Calculated properties

Within HSE06 hybrid DFT, rhombohedral Na2O6TiW (R3) is found to have a calculated minimum direct band gap of 3.458 eV. Within HSE06 hybrid DFT, trigonal PtS4Sn (P-3m1) (biaxially strained by +2% in the (0001) plane, cell otherwise fixed) is found to have a calculated minimum direct band gap of 1.938 eV. tetragonal Ba3O9Ti2Zr (P4/mmm) was studied in HSE06 hybrid DFT, where its calculated minimum direct band gap equals 3.343 eV. monoclinic SSeSn (C2/m) was studied in DFT-LDA, where its calculated minimum direct band gap equals 0.944 eV. Within r²SCANh, α-sodium metavanadate is found to have a calculated minimum direct band gap of 4.413 eV. In the lab, NaVO3 (C2/c) shows a band gap of 3.1 eV (powder, 295 K, diffuse reflectance). Within DFT (PBE), monoclinic HfN4Sr2Zr (C2/m) is found to have a calculated minimum direct band gap of 0.717 eV. hexagonal O6Sc2SnZn (P-6m2) (at 4 GPa) was studied in HSE06 hybrid DFT, where its calculated minimum direct band gap equals 1.854 eV. Within DFT (PBEsol), rhombohedral ordered Mg0.4Zn0.6S (R3m) (biaxially strained by +3% in the (0001) plane, cell otherwise fixed) is found to have a calculated minimum direct band gap of 2.053 eV. Within DFT-LDA, tetragonal ordered InP0.5As0.5 (P-4m2) (remark: doubtful: the gap is so narrow that the bands may be crossed or inverted) is found to have a calculated minimum direct band gap of 0.077 eV. vacancy-ordered double perovskite rubidium hexachloroplatinate (Fm-3m) was studied in PBE0@PBE, where its calculated minimum direct band gap equals 3.991 eV. Hf3ZrO8 (Amm2) (+1.6% biaxial strain in the (001) plane) was studied in optB88-vdW, where its calculated minimum direct band gap equals 4.268 eV. Within PBEsol0, triclinic CaF12Pt2Zn (P-1) is found to have a calculated minimum direct band gap of 5.161 eV. Within HSE06@PBE, a 2D slab of germanium monosulfide (uniaxially strained in-plane by +0.8%, normal to a shortest lattice vector) is found to have a calculated minimum direct band gap of 2.111 eV. monoclinic ordered Hf0.5Zr0.5O2 (Pc) (biaxially strained by -0.5% in the (010) plane) was studied in HSE06@PBE, where its calculated minimum direct band gap equals 5.767 eV. Within B3LYP, monoclinic C3GeSi3Sn (Cm) (+3% uniaxial deformation along [100], cell otherwise fixed) is found to have a calculated minimum direct band gap of 1.350 eV. Within DFT (PBEsol), orthorhombic O6PbSrZr2 (Pmm2) (uniaxial strain ε = -3.6% along [010]) is found to have a calculated minimum direct band gap of 3.482 eV. Within r2SCAN meta-GGA, Hf3ZrS8 (Amm2) is found to have a calculated minimum direct band gap of 1.139 eV. Within DFT-LDA, rhombohedral AsFLiN (R3m) is found to have a calculated minimum direct band gap of 2.323 eV. Within DFT (PBE), tetragonal Ba4O12SnZr3 (P4/mmm) is found to have a calculated minimum direct band gap of 2.763 eV. Within HSE06 hybrid DFT, rhombohedral CdSSeZn (R3m) is found to have a calculated minimum direct band gap of 2.383 eV. When Cd0.5Zn0.5S0.5Se0.5 (wurtzite, P63mc) is measured, the band gap is 2.45 eV (film, 300 K, optical transmission). MgLa2GeO6 (P4/mmm) was studied in LAK, where its calculated minimum direct band gap equals 3.722 eV. monoclinic silver carbonate (C2/m) was studied in DFT (PBE), where its calculated minimum direct band gap equals 0.517 eV. Within TPSS, CaPbSn2O6 (P4/mmm) (on the lattice of CaPbTi2O6) is found to have a calculated minimum direct band gap of 3.805 eV. Within HSE06@PBE, tetragonal ordered Sn0.0625Ge0.0625Si0.875 (P-42m) (biaxially strained by +1.6% in the (001) plane, cell otherwise fixed) is found to have a calculated minimum direct band gap of 0.858 eV.